compound, space group, system, method, remark, result, measured
NbRuP, Pnma, "(010) facet, 7.4 Å thick", r2SCAN+SOC, doubtful: it includes the strain energy of another functional's geometry, surface energy γ 2.71 J/m^2, -
CaRuAsF, P4/nmm, "(100) facet, 8.1 Å thick", PBEsol+DMFT, -, maximum long-time d-shell magnetic moment in the paramagnetic phase 0.187 μ_B; largest instantaneous d-electron local moment 1.472 μ_B; quasi-particle mass in units of the bare band mass 1.165, -
alpha-MgCl2, R-3m, "sheet, 1 layer", HSE06+D3, -, computed electronic band gap 7.50 eV, bulk MgCl2 (R-3m): band gap 9.2 eV
Nb3WMo2, Imma, "(001) facet, 20.3 Å thick", WC, -, mean density of states in a window of roughly ±0.2 eV centred on E_F 0.748 states/eV per atom, -
MgZn2O3, P-3m1, "(10-10) facet, 10.4 Å thick", DFT-HSE06, -, computed electronic band gap 1.35 eV, "MgZn2O3 (alloy, P63mc): band gap 3.99 eV (film, optical transmission)"
HfTiInN, P-3m1, "neutral Hf-on-Ti antisite, 32-atom cell, from the pure elements", PET-MAD-S 1.6 (machine-learned potential), -, E_form 0.14 eV, -
ordered Mg0.2Hg0.8Se0.2Te0.8, Imm2, "(010) facet, 9.1 Å thick", DFT-HSE06, "doubtful: the cells may differ in a second way, such as a distortion that only some of them made, so their differences needn't come from the stated change", computed electronic band gap 1.28 eV, -
ordered Hf2.5Zr0.5Fe, Cm, -, DFT-r2SCAN, "doubtful: the cells may differ in a second way, such as a distortion that only some of them made, so their differences needn't come from the stated change", average nearest-neighbor distance ⟨d_NN⟩ 2.582 Å; conventional-cell β 94.06 deg; mean Zr–neighbor distance (2 nearest neighbors) 2.657 Å; mean Hf–neighbor distance (2 nearest neighbors) 2.576 Å, -
CeSi, Pnma, "(010) facet, 5.8 Å thick", DFT-PBEsol, -, mean density of states in a window of roughly ±0.2 eV centred on E_F 3.946 states/eV per atom; spin polarization P close to the Fermi level 73.46 %; maximum spin magnetic moment on a single atom 0.885 μ_B, -
TiAl, Pmma, "(010) surface, 13.5 Å film", DFT-r2SCAN, -, average nearest-neighbor distance ⟨d_NN⟩ 2.770 Å; height difference between the highest and lowest nuclei in the film 11.60 Å; minimum nearest-neighbour distance 2.733 Å, -
Co2Pt3, I4/mmm, "(110) facet, 3.8 Å thick", DFT-HSE06, doubtful: it includes the strain energy of another functional's geometry, surface energy γ 2.09 J/m^2, -
NaCdAs, F-43m, -, DFT-PBEsol, -, v_L (polycrystal) 3.956 km/s; polycrystalline transverse sound velocity 2.251 km/s; Debye temperature derived from elastic moduli 262.1 K, -
α-Ta2C, P-3m1, "Ga substituting for Ta, 16.7% Ga", DFT-HSE06, -, mean density of states in a window of roughly ±0.4 eV centred on E_F 0.300 states/eV per atom, -
ordered Ba0.5Sr0.25Ca0.25S, P2/m, "Se replacing S (SeS) (next to 3 Ba, 2 Ca and 1 Sr), dopant: Se, 12.5%", DFT-HSE06, -, a-axis lattice constant 7.552 Å; cell parameter along the b axis 4.356 Å; unit-cell parameter c 7.579 Å; average distance from the dopant site to its 6 nearest neighbors 3.125 Å; relative variation of the volume per atom 1.430 %, -
HBiSe2O6, -, sheet, DFT-PBEsol, doubtful, electron affinity (EA) 2.42 eV, -
ordered W0.5Mo0.5STe, P2/m, "2D sheet, 2 monolayers", HSE06+D3, -, electron affinity (EA) 4.72 eV, -